Zr₃AlCN [P3̄m1, #164] was studied in r2SCAN, where its V/N equals 15 Å3/atom.
vacancy-ordered layered perovskite Cs₃Bi₂Br₉ (-3% biaxial strain in the (0001) plane) was studied in HSE06, where its V/N equals 40 Å3/atom. Experimentally, unstrained Cs3Bi2Br9 (P-3m1) has a volume of 38.79 Å³/atom (diffraction).